Computed values

compound & symmetry & case & functional & result & experiment \\
\hline
HfZrRe4 & F-43m & - & PET-OMat-S (machine-learned potential) & volume 17.5 Å³/atom & - \\
orthorhombic IrRh & Pmmn, no. 59 & - & r²SCAN+rVV10 & density of states within about 0.2 eV of the Fermi level 1.038 states/eV per atom; Drude plasma energy (mean over directions) 8.929 eV; resistivity times mean free path, ρλ (mean over directions) 4.294 10⁻¹⁶ Ω m² & - \\
orthorhombic La$_4$Au$_2$Zn$_3$Ag$_3$ & Fmm2, no. 42 & - & HSE & density of states within about 0.4 eV of the Fermi level 0.583 states/eV per atom & - \\
Ti3Pt4 & I4/mmm & -0.8% uniaxial strain along [100] & r²SCAN & lowest optical phonon at the zone centre (negative if imaginary) 63.08 cm⁻¹ & - \\
rhombohedral In$_4$AlPSb$_4$ & R3m, no. 160 & - & r²SCAN & density of states within about 0.2 eV of the Fermi level 0.030 states/eV per atom & - \\
monoclinic LaWN$_3$ (lanthanum tungsten nitride) & P2$_1$/m, no. 11 & - & B3PW91 & calculated smallest direct gap 3.146 eV & LaWN3 (R3c): smallest direct gap = 2.2 eV (powder) \\
monoclinic Y$_4$PAsBi$_2$ & P2/m, no. 10 & - & PET-OMat-S (machine-learned potential) & volume 27.5 Å³/atom & - \\
hexagonal NbRu$_7$ & P-6m2, no. 187 & - & HSE & density of states within about 0.2 eV of the Fermi level 0.652 states/eV per atom & - \\